Computed values

Formula; Space group; Case; Theory; Remark; Result; measured
Ag6AsPS8; Pm; -0.8% uniaxial strain along [100]; DFT (PBEsol); without LO-TO splitting; highest zone-center phonon frequency 501 cm-1; -
monoclinic TeCl; #12; -; rVV10; -; theoretical band gap 0.59 eV; -
cubic ScAu2Ga; #225; -; HSE06 hybrid DFT; -; "density of states within about 0.2 eV of the Fermi level 0.341 states/eV per atom; mean Fermi velocity 9.175 10⁵ m/s"; -
tetragonal SrTiSb; #139; +0.5% biaxial strain in the (110) plane; MACE-MPA-0 (machine-learned potential); -; volume 27.9 Å³/atom; -
cubic Fe2CoPb; #216; -; DFT (PBEsol); without LO-TO splitting; highest zone-center phonon frequency 220 cm-1; -
orthorhombic TiS3; #63; +1.5% biaxial strain in the (010) plane; r2SCAN+D3(BJ); -; lowest optical phonon at the zone centre (negative if imaginary) 72.89 cm⁻¹; -
rhombohedral ordered Cd0.2Zn0.8Se0.4Te0.6; #160; -2% uniaxial strain along [1-100]; DFT (PBEsol); doubtful: the gap is so narrow that the bands may be crossed or inverted; theoretical smallest direct gap 0.083 eV; -
tetragonal MnAlGe; #107; -; r2SCAN meta-GGA; -; volume 12.8 Å³/atom; MnAlGe (P4/nmm): volume = 15.15 Å³/atom (diffraction)